| Formula | Symmetry | Case | Functional | Remark | Result | lab value |
|---|---|---|---|---|---|---|
| ordered Hf₀.₂₅Zr₀.₇₅Se₂ | Amm2, #38 | - | PBE | doubtful: it includes the strain energy of another functional's geometry | E_f -1.09 eV/atom | - |
| WC-type NbN | P-6m2 | +3% uniaxial strain along [1-100], other dimensions held | PET-MAD-S 1.6 (machine-learned potential) | - | E(ε) − E(0) 14.71 meV per atom; tension-positive uniaxial stress 14.26 GPa | - |
| AlOsBa₂S₆ | Fm-3m, #225 | - | MACE-MPA-0 (machine-learned potential) | - | compression modulus 73 GPa | - |
| cubic SrF₂ | - | - | HSE06@PBE | - | theoretical bandgap energy 8.83 eV | - |
| Hf₂Ba₂O₅S | Pmmm, #47 | - | PBE | - | E_f -2.97 eV/atom | - |
| WS₂ | - | freestanding sheet, uniaxial strain εyy = -0.75%, y in-plane and ⊥ shortest lattice vector | PBE | - | cell length a 3.204 angstrom; cell parameter along the b axis 5.681 angstrom; avg. NN distance rNN 2.427 angstrom; vertical height h between the lowest and highest atoms 3.496 angstrom; shortest W–neighbor distance in the first coordination shell 2.404 angstrom; longest center-to-vertex distance in the W coordination polyhedron 2.768 angstrom | - |
| In2AlN3 | P3m1 | +2% biaxial strain in the (0001) plane, other dimensions held | PBE | doubtful: the gap is so narrow that the bands may be inverted | hole effective mass (harmonic mean over directions) 0.171 mₑ | - |
| TaSi4C5 | Imm2 | - | GFN1-xTB (tight binding) | - | density of electronic states g(E) within roughly 0.2 eV on either side of the Fermi level 0.413 states/eV per atom | - |
| 2H-WSe₂ | - | - | GW (G0W0@PBE) | - | theoretical bandgap energy 1.35 eV | band gap = 1.2 eV (layer-type) |
| zinc blende Si₀.₅Sn₀.₅ | - | - | HSE06+D3(BJ) | - | theoretical lowest direct band-gap energy E_dir 1.409 eV | - |
| WMoO6 | P4mm | - | LDA | doubtful: it includes the strain energy of another functional's geometry | E_f -2.36 eV/atom | - |
| WSiC₂ | Cm, #8 | - | PBEsol | - | atomic volume 11.5 Å³/atom | - |
| GaAl4PAs4 | R3m | - | PET-OMat-S+D3(BJ) (machine-learned potential) | - | frequency of the lowest Γ-point optical mode (negative values denote imaginary frequencies) 47.52 cm⁻¹ | - |
| VSe | P6₃/mmc, #194 | - | PBE | not the ground state | atomic volume 17.8 Å³/atom | volume = 16.59 Å³/atom (diffraction) |
| Al₂InP₂As | I-4m2, #119 | with the lattice vectors of InGa₂P₂As | PBEsol | - | modulus of rigidity (Hill average) 38.79 GPa; E_Hill 99.72 GPa; elastic stiffness coefficient c11 138.3 GPa; elastic stiffness coefficient c12 34.87 GPa; elastic stiffness coefficient c13 59.81 GPa | - |
| NbSi₂ | I4/mmm, #139 | with the lattice vectors of WSi₂ | PBEsol | without LO-TO splitting | maximum zone-center phonon frequency (no LO-TO splitting) 397 cm⁻¹ | - |